Calculated properties

Task: estimate the r2SCAN+U result for Co2K6O7 (P2_1/c).
Answer: Bader partial charge averaged over K sites 0.84 e, Bader partial charge averaged over Co sites 1.66 e and Bader partial charge averaged over O sites -1.19 e

Q: What does HSE06 hybrid DFT give for Hg3S2Se (Cmc2_1)?
A: The theoretical min. direct gap is 0.26 eV, the theoretical energy gap including spin-orbit interaction is 0.23 eV and the theoretical direct band gap with SOC is 0.23 eV.

Task: estimate the r2SCAN+rVV10 result for AgAsBa (P-6m2).
Answer: distance between the nearest silver and arsenic atoms 2.64 Å and distance between the nearest barium and silver atoms 3.49 Å

Q: What does r2SCAN meta-GGA give for Fe12P7Tb2 (Pm)?
A: The M_tot (excl. 4f) is 4.16 μB per formula unit, the magnetization excluding 4f moments is 0.18 T and the degree of spin polarisation at the Fermi energy in per cent (4f moments omitted) is -15.

Q: What does r2SCAN+rVV10 give for Ca2CeN2 (R-3m)?
A: The abs(C_Q) for N is 0.295 MHz and the highest N NQR frequency is 0.221 MHz.

Task: estimate the r2SCAN meta-GGA result for MnRu2V (P4/mmm).
Answer: mean Bader atomic volume of vanadium 9.3 Å^3, mean Bader atomic volume of manganese 10.1 Å^3 and mean Bader atomic volume of ruthenium 17.1 Å^3

Task: estimate the r2SCAN meta-GGA result for LiNbO3-type PbZnO3 (R3c).
Answer: distance between the nearest zinc and oxygen atoms 2.02 Å and distance between the nearest lead and oxygen atoms 2.14 Å

Q: What does r2SCAN meta-GGA give for Ta2Ni3Ge (P63/mmc)?
A: The Ge 4p orbital occupancy per atom is 3.2 and the occupied Ge 4p band centre relative to E_F is -4.59 eV.

Q: What does r2SCAN+rVV10 give for C11H21NO4 (P2_1)?
A: The ratio of bulk modulus to shear modulus is 1.73, the longitudinal sound velocity v_L is 4.10 km s⁻¹, the transverse wave speed c_T is 2.35 km s⁻¹, the average speed of sound is 2.61 km s⁻¹, the Debye temperature is 393 K and the minimum phonon thermal conductivity is 1.3 W/(m·K).

Q: What does r2SCAN meta-GGA give for Nb3Ta2W (Cmmm)?
A: The absorption cross section per unit volume of a small sphere in water from 400 to 700 nm is 13 μm²/μm³ and the absorption cross section per unit volume of a small sphere in water from 700 to 1350 nm is 5.3 μm²/μm³.

Q: What does r2SCAN meta-GGA give for Ni2PZn (Pnma)?
A: The ρλ along the worst axis is 28.7 ×10⁻¹⁶ Ω m².

Q: What does r2SCAN meta-GGA give for AgSc6Zn3 (P2_1/m)?
A: The mean Bader atomic volume of scandium is 13.6 Å^3, the mean Bader atomic volume of silver is 33.6 Å^3 and the mean Bader atomic volume of zinc is 28.6 Å^3.

Q: What does r2SCAN+rVV10 give for C21H15ClO2S (P-1)?
A: The S 3p orbital occupancy per atom is 2.7, the centroid of the occupied S 3p PDOS (E_VBM = 0) is -5.50 eV, the Cl 3p orbital occupancy per atom is 5.1 and the centroid of the occupied Cl 3p PDOS (E_VBM = 0) is -3.56 eV.

Task: estimate the r2SCAN meta-GGA result for Sr3BiO6 (R-3).
Answer: volume per atom 16.5 A^3/atom

Q: What does r2SCAN meta-GGA give for Au14GaSb (Amm2)?
A: The density of states at the Fermi level is 0.29 per eV per atom.

Task: estimate the r2SCAN meta-GGA result for CuLa4Ru (C2/c).
Answer: plasma frequency 1.99 eV, Fermi velocity v_F (rms) 2.13 ×10⁵ m/s, figure of merit ρ_0λ 28.6 ×10⁻¹⁶ Ω m², ħω_p,min 1.63 eV, Drude plasma energy (maximum over directions) 2.29 eV and electrical resistivity times electron mean free path (ρ·λ) for transport along the best axis 22.7 ×10⁻¹⁶ Ω m²

Task: estimate the r2SCAN meta-GGA result for MnRh2Pt (I-4m2).
Answer: formation enthalpy -0.33 eV/atom

Task: estimate the r2SCAN meta-GGA result for ErO6ReSr2 (Fm-3m).
Answer: Sr 4d partial density of states at the Fermi level per eV per Sr atom 0.070, Er 5d partial density of states at the Fermi level per eV per Er atom 0.040, Re 5d partial density of states at the Fermi level per eV per Re atom 1.90 and O 2p partial density of states at the Fermi level per eV per O atom 0.19

Q: What does r2SCAN+rVV10 give for C11H8Br2 (P2_1)?
A: The volume per atom is 11.8 A^3/atom.
Experiment gives C11H8Br2 (P21) a volume of 12.37 Å³/atom (150 K, diffraction).

Task: estimate the r2SCAN meta-GGA result for B2CoRuY (I-4m2).
Answer: B 2p orbital occupancy per atom 2.5 and occupied B 2p band centre relative to E_F -3.42 eV

Q: What does r2SCAN+rVV10 give for CsSe2TbTeZn (Cmcm)?
A: The electron effective mass along the a axis is 0.26 m_0, the electron effective mass m_e* along the c direction is 1.2 m_0 and the m_e*[010] is 1.8 m_0.

Task: estimate the r2SCAN meta-GGA result for PrNiB4 (I4/mmm).
Answer: reflectivity (450 nm) 39 %, reflectivity (550 nm) 45 %, reflectivity (633 nm) 47 % and reflectivity (650 nm) 47 %

Task: estimate the r2SCAN+rVV10 result for BaSrSiSe4 (P21/m).
Answer: Ba 5p orbital occupancy per atom 6.0, centroid of the occupied Ba 5p PDOS (E_VBM = 0) -12.15 eV, Si 3p orbital occupancy per atom 2.3, Se 4p orbital occupancy per atom 5.0 and centroid of the occupied Se 4p PDOS (E_VBM = 0) -1.81 eV

Q: What does r2SCAN+U give for FeO8S2 (P1)?
A: The effective mass of electrons is 14.00 m_0.